Task: estimate the MEAM (force field) result for L12 Ni₃Co (+2.4% biaxial strain parallel to (001)).
Answer: volume 11.2 Å³/atom

Task: estimate the r²SCAN+SOC result for Ga5N4P in R3m.
Answer: volume 12.9 Å³/atom

Task: estimate the r²SCAN result for antiperovskite Mn₃PtN (remark: not the ground state).
Answer: volume 12.6 Å³/atom
In experiments on it, the volume is 12.53 Å³/atom (diffraction).

Task: estimate the PET-MAD-S 1.6 (machine-learned potential) result for TiIrP in P6̄2m.
Answer: volume 14.0 Å³/atom